Computed values

Crystal  Space group  System  Method  Remark  Result  experiment
BaSrHfTiO6  F-43m  -  r2SCANh  -  calculated Eg (direct) 3.794 eV  -
ordered Zr0.5Ti0.5S2  P3m1  -  rev-vdW-DF2  -  calculated Eg (direct) 0.430 eV  -
WMo2Si6  C222  -1.5% uniaxial strain along [010]  HSE  -  calculated Eg (direct) 1.095 eV  -
KBiZr2O6  P4/mmm  -  PW91  -  calculated Eg (direct) 2.598 eV  -
ordered MgS0.5Te0.5  P3m1  +1.2% biaxial strain in the (11-20) plane  GW (G0W0@PBE)  -  calculated Eg (direct) 2.538 eV  -
AgNaF2  R-3m  -  rSCAN  -  calculated Eg (direct) 2.172 eV  -
NaAlTe2  I4/mcm  -1% biaxial strain in the (001) plane  HSE06@PBE  -  calculated Eg (direct) 1.907 eV  -
WMoSSe3  P3m1  -  GW (G0W0@LDA)  doubtful  calculated Eg (direct) 1.678 eV  -
cubic SrF2  -  -  HSE  -  calculated Eg (direct) 8.972 eV  -
InAl2Sb2As  P3m1  -  r²SCAN  doubtful: the gap is so narrow that the bands may be crossed or inverted  calculated Eg (direct) 0.079 eV  -
spinel CdIn2O4  -  +2.4% biaxial strain in the (001) plane  GGA-PBE  -  calculated Eg (direct) 0.839 eV  -
BN  Fmm2  -  GW (G0W0@PBEsol)  -  calculated Eg (direct) 6.239 eV  BN (hexagonal (h-BN), P63/mmc): smallest direct gap = 6.4 eV (film, 300 K, photocurrent spectroscopy)
Zn2STe  P-4m2  -2% biaxial strain in the (001) plane  HSE06@PBE  -  calculated Eg (direct) 1.669 eV  -
CuAlO2  R-3m  -  HSEsol  -  calculated Eg (direct) 3.166 eV  -
PbSnO3  Amm2  +0.75% biaxial strain in the (010) plane  LDA  -  calculated Eg (direct) 2.063 eV  unstrained PbSnO3 (Fd-3m): band gap = 2.8 eV (powder, UV-vis diffuse reflectance)
CaHfO2S  P4/mmm  at 3 GPa  GW (G0W0@PBEsol)  -  calculated Eg (direct) 4.282 eV  -
cubic perovskite LaAlO3  -  +2.25% shear strain between [001] and [110]  WC  -  calculated Eg (direct) 3.441 eV  unstrained LaAlO3 (perovskite, R-3c): band gap = 5.6 eV
Ge2HfZrO6  R3m  at 6 GPa  HSE06@PBE  -  calculated Eg (direct) 4.857 eV  -
HfOF2  P4/mmm  at 3 GPa  GW (G0W0@LDA)  -  calculated Eg (direct) 6.846 eV  -
ordered Si0.5Ge0.5  C2/c  -  PBE0@PBE  -  calculated Eg (direct) 1.854 eV  -
zinc-blende AlP  -  +3.6% uniaxial strain along [110]  GW (G0W0@PBE)  -  calculated Eg (direct) 3.620 eV  unstrained AlP (F-43m): smallest direct gap = 3.6 eV (298 K)
SrNb2O6  P4/mmm  +0.75% biaxial strain in the (001) plane  HSE06@PBE  -  calculated Eg (direct) 4.038 eV  unstrained SrNb2O6 (P21/c): band gap = 4.18 eV (powder, UV-vis diffuse reflectance absorption edge)
wurtzite ZnO  P63mc  +0.75% biaxial strain in the (0001) plane  PW91  -  calculated Eg (direct) 0.966 eV  unstrained ZnO (P63mc): band gap = 3.2 eV (300 K)
zinc-blende GaP  F-43m  -  r²SCAN  -  calculated Eg (direct) 2.282 eV  smallest direct gap = 2.78 eV (E0 end point of the alloy series)
La3Ti2N3O4  I-4m2  -  PBEsol+SOC  -  calculated Eg (direct) 0.904 eV  -
GaAlO3  R3c  -1% uniaxial strain along [0001]  SCAN  -  calculated Eg (direct) 4.396 eV  GaAlO3 (alloy, R-3c): band gap = 6.45 eV (film, XPS energy-loss onset)
rock-salt BaS  -  -  GGA-PBEsol  -  calculated Eg (direct) 2.223 eV  smallest direct gap = 3.94 eV (NaCl type, single crystal, 2 K, direct gap at X point)
SnGeBi4Te8  -  2D slab  HSE  -  calculated Eg (direct) 0.661 eV  -
PtS2  -  2D slab, +2.4% biaxial strain in its plane  HSE06@PBE  -  calculated Eg (direct) 2.367 eV  -
Y2Se2Te  -  2D slab  HSE  -  calculated Eg (direct) 2.227 eV  -
NaMn2InSe4  I-42m  -  HSE  -  calculated Eg (direct) 2.732 eV; max. atomic spin moment ms 4.448 μ_B  -
AgAsS2  R-3m  -  GGA-PBEsol  -  calculated Eg (direct) 1.020 eV  AgAsS2 (phase not stated): smallest direct gap = 2.14 eV (293 K, photoconductivity spectral maximum)